Crystal & Symmetry & System & Functional & Remark & Highest Γ-point phonon frequency [cm-1] & experiment \\
\hline
TeSeO₆ & R-3, no. 148 & +1.2% uniaxial strain along [0001] & r2SCAN meta-GGA & without LO-TO splitting & 785 & - \\
Ca2BaTe3 & P-3m1 & - & r2SCAN meta-GGA & without LO-TO splitting & 211 & - \\
CrB₂ (chromium diboride) & P6₃/mmc, no. 194 & - & r2SCAN meta-GGA & without LO-TO splitting & 1052 & - \\
HfZrTiS6 & P3m1 & +1.5% uniaxial strain along [11-20] & rVV10 & without LO-TO splitting & 342 & - \\
NaAg₃ZrTe₄ & P-43m, no. 215 & - & HSE06 hybrid DFT & without LO-TO splitting & 233 & - \\
Mg₂CdHg₄Se₇ & R3m, no. 160 & - & DFT (PBEsol) & without LO-TO splitting & 293 & - \\
Hf2Ti2P & P-3m1 & - & HSEsol & without LO-TO splitting & 405 & - \\
MgNbGa₂ & P4/mmm, no. 123 & - & DFT-LDA & without LO-TO splitting & 320 & - \\
Al2O3 & R-3 & - & r2SCAN meta-GGA & without LO-TO splitting & 751 & Al2O3 (corundum, R-3c): highest zone-centre phonon 751 cm⁻¹ (ceramic, Raman backscattering) \\
TiCr₅ & C2/m, no. 12 & -0.8% biaxial strain in the (010) plane & HSE06 hybrid DFT & without LO-TO splitting & 381 & - \\
Li₂GeSSe₂ & Imm2, no. 44 & - & r2SCAN meta-GGA & without LO-TO splitting & 369 & - \\
ordered AlP₀.₅Sb₀.₅ & Pmc2₁, no. 26 & +2.4% uniaxial strain along [001], other dimensions held & r2SCAN meta-GGA & without LO-TO splitting & 400 & - \\
Zn2In2O5 & R3m & - & MACE-MPA-0 (machine-learned potential) & without LO-TO splitting & 640 & - \\
Rb₂AuH₅ & I4mm, no. 107 & - & PBEsol+D3(BJ) & without LO-TO splitting & 2033 & - \\
ω-titanium & - & -1.5% uniaxial strain along [0001] & DFT-LDA & without LO-TO splitting & 223 & - \\
LiBO₂ (lithium metaborate) & Cc, no. 9 & - & r2SCAN meta-GGA & without LO-TO splitting & 1497 & - \\
MgBeZn₂Te₄ & R3m, no. 160 & -0.8% biaxial strain in the (10-10) plane & MACE-MPA-0 (machine-learned potential) & without LO-TO splitting & 480 & - \\
SrYCuSe₃ & Cmcm, no. 63 & - & HSE06 hybrid DFT & without LO-TO splitting & 208 & - \\
MgZnIn & P-62m, no. 189 & - & HSE06 hybrid DFT & without LO-TO splitting & 200 & - \\
Rh₂ZnAl & P4/mmm, no. 123 & - & DFT (PBEsol) & without LO-TO splitting & 349 & - \\
Sc2Ga2AlAs5 & I-4m2 & - & r2SCAN meta-GGA & without LO-TO splitting & 359 & - \\
YTeBr & Pmmn, no. 59 & +2% biaxial strain in the (001) plane & PET-MAD-S 1.6+D3(BJ) (machine-learned potential) & without LO-TO splitting & 190 & - \\
δ-Pd₂Al₃ & P-3m1, no. 164 & - & r2SCAN meta-GGA & without LO-TO splitting & 338 & - \\
WAlO₄ & Cmmm, no. 65 & +1% biaxial strain in the (001) plane & r2SCAN meta-GGA & without LO-TO splitting & 867 & - \\
LaWF6 & Fm-3m & - & SevenNet-0 (machine-learned potential) & without LO-TO splitting & 640 & - \\
NaHTe & C2, no. 5 & - & DFT (PBEsol) & without LO-TO splitting & 2005 & - \\
Cs2NaAlBr6 & Fm-3m & - & r2SCAN meta-GGA & without LO-TO splitting & 276 & - \\
K₃LuBrCl₅ & P1, no. 1 & on the lattice of Rb3LuBrCl5 & r2SCAN meta-GGA & without LO-TO splitting & 254 & - \\
KHI2 & I4/mcm & +3% biaxial strain in the (001) plane, other dimensions held & DFT (PBEsol) & without LO-TO splitting & 855 & - \\
PbSi4C4Sn & P3m1 & - & PET-OMat-S (machine-learned potential) & without LO-TO splitting & 868 & - \\
MgZn₅Te₆ & P3m1, no. 156 & -1.6% biaxial strain in the (10-10) plane & r2SCAN meta-GGA & without LO-TO splitting & 298 & - \\
ordered Mg₀.₂₅Cd₀.₇₅S₀.₅Se₀.₅ & R3m, no. 160 & - & DFT (PBEsol) & without LO-TO splitting & 294 & - \\